Simulation summary

trigonal ordered SnS1.5Te0.5 (space group P-3m1, #164), (0001)-plane biaxial strain: +0.5% by r2SCAN+D3(BJ) => a 7.576 Å, length of lattice vector c 6.235 Å, mass per unit volume 4.943 g cm⁻³, average nearest-neighbor distance 2.649 Å, shortest center-to-vertex distance in the S coordination polyhedron 2.606 Å, maximum first-shell S–neighbour separation r_max 2.607 Å
trigonal Zn3HgMg2Te6 (space group P3m1, #156) by r2SCAN => a 4.455 Å, length of lattice vector c 21.93 Å, mass per unit volume 5.335 g cm⁻³, average nearest-neighbor distance 2.697 Å
Sr6Bi3IBr2 (space group C2/m) by HSE06 => a 8.463 Å, b lattice parameter 14.65 Å, length of lattice vector c 8.145 Å, mass per unit volume 5.047 g cm⁻³, average nearest-neighbor distance 3.332 Å, β (conventional cell) 110.3 °
hexagonal yttrium disilicide (space group P6/mmm, #191), +3.6% [1-100] uniaxial strain by r2SCAN => a 4.147 Å, length of lattice vector c 4.014 Å, mass per unit volume 4.207 g cm⁻³, average nearest-neighbor distance 2.569 Å, shortest center-to-vertex distance in the Y coordination polyhedron 3.038 Å, maximum first-shell Y–neighbour separation r_max 3.187 Å [observed: unstrained YSi2 (P6/mmm): a = 3.83, c = 4.14 Å (diffraction); unstrained YSi2 (hexagonal, P6/mmm): density 4.265 g/cm³ (X-ray)]
trigonal PtSnTiSe6 (space group P3m1, #156), (0001)-plane biaxial strain: +1.2% by r2SCAN+D3(BJ) => a 3.749 Å, length of lattice vector c 17.37 Å, mass per unit volume 6.562 g cm⁻³, average nearest-neighbor distance 2.601 Å, shortest center-to-vertex distance in the Sn coordination polyhedron 2.689 Å, maximum first-shell Sn–neighbour separation r_max 2.693 Å
orthorhombic Al3GaPAs3 (space group Amm2, #38), (001)-plane biaxial strain: +3% by r2SCAN => a 4.096 Å, b lattice parameter 8.190 Å, length of lattice vector c 10.92 Å, mass per unit volume 3.686 g cm⁻³, average nearest-neighbor distance 2.441 Å, shortest center-to-vertex distance in the As coordination polyhedron 2.462 Å
trigonal Bi4SnS7 (space group P-3m1, #164), +2.4% [11-20] uniaxial strain by r2SCAN+rVV10 => a 4.031 Å, length of lattice vector c 21.86 Å, mass per unit volume 6.271 g cm⁻³, average nearest-neighbor distance 2.778 Å, shortest center-to-vertex distance in the S coordination polyhedron 2.714 Å, maximum first-shell S–neighbour separation r_max 3.000 Å
rock salt silver chloride (space group Fm-3m, #225) by r2SCAN => a 5.545 Å, mass per unit volume 5.583 g cm⁻³, average nearest-neighbor distance 2.773 Å, shortest center-to-vertex distance in the Cl coordination polyhedron 2.773 Å, maximum first-shell Cl–neighbour separation r_max 2.773 Å [observed: a = 5.54 Å (sodium chloride structure, 298 K), density 5.55 g/cm³ (chlorargyrite)]
MgSe2 (space group C2/m) by PBEsol => a 6.748 Å, b lattice parameter 4.421 Å, length of lattice vector c 5.341 Å, mass per unit volume 4.171 g cm⁻³, average nearest-neighbor distance 2.508 Å, β (conventional cell) 114.4 °
In4N2PAs (space group Pmm2) by r2SCAN => a 3.887 Å, b lattice parameter 7.794 Å, length of lattice vector c 5.482 Å, mass per unit volume 5.931 g cm⁻³, average nearest-neighbor distance 2.316 Å, average distance from In to its 2 nearest neighbors 2.244 Å
rhombohedral calcium iodide (space group R-3m, #166) by r2SCAN+D3(BJ) => a 4.477 Å, length of lattice vector c 42.10 Å, mass per unit volume 4.006 g cm⁻³, average nearest-neighbor distance 3.131 Å, average distance from I to its 3 nearest neighbors 3.131 Å [observed: CaI2 (P-3m1): density 3.96 g/cm³ (288 to 298 K)]
tetragonal CuBiSeO (space group P4/nmm, #129), external pressure of 12 GPa by PBEsol => a 3.816 Å, length of lattice vector c 8.341 Å, mass per unit volume 10.05 g cm⁻³, average nearest-neighbor distance 2.352 Å, shortest center-to-vertex distance in the Se coordination polyhedron 2.422 Å, maximum first-shell Se–neighbour separation r_max 2.422 Å [observed: CuBiSeO (P4/nmm) at ambient pressure: density 8.9 g/cm³ (298 K, theoretical density from unit cell); CuBiSeO (ZrCuSiAs-type tetragonal, P4/nmm) at ambient pressure: a = 3.921, c = 8.913 Å (powder, XRD refinement)]
tetragonal Mg4SSe2Te (space group P-4m2, #115), -1.6% [110] uniaxial strain by r2SCAN => a 4.245 Å, length of lattice vector c 11.96 Å, mass per unit volume 3.197 g cm⁻³, average nearest-neighbor distance 2.566 Å, shortest center-to-vertex distance in the Se coordination polyhedron 2.577 Å, maximum first-shell Se–neighbour separation r_max 2.585 Å
orthorhombic K3H2F (space group Immm, #71) by r2SCAN => a 3.901 Å, b lattice parameter 5.508 Å, length of lattice vector c 11.73 Å, mass per unit volume 1.823 g cm⁻³, average nearest-neighbor distance 2.723 Å, shortest center-to-vertex distance in the K coordination polyhedron 2.691 Å
chalcopyrite copper indium diselenide (space group I-42d, #122) by r2SCAN => a 5.804 Å, length of lattice vector c 11.67 Å, mass per unit volume 5.681 g cm⁻³, average nearest-neighbor distance 2.472 Å, shortest interatomic distance involving Cu 2.423 Å [observed: a = 5.785, c = 11.56 Å (chalcopyrite, 298 K), density 5.65 g/cm³ (chalcopyrite)]
TaPtAl (space group I4mm) by r2SCAN => a 2.889 Å, length of lattice vector c 11.14 Å, mass per unit volume 14.39 g cm⁻³, average nearest-neighbor distance 2.674 Å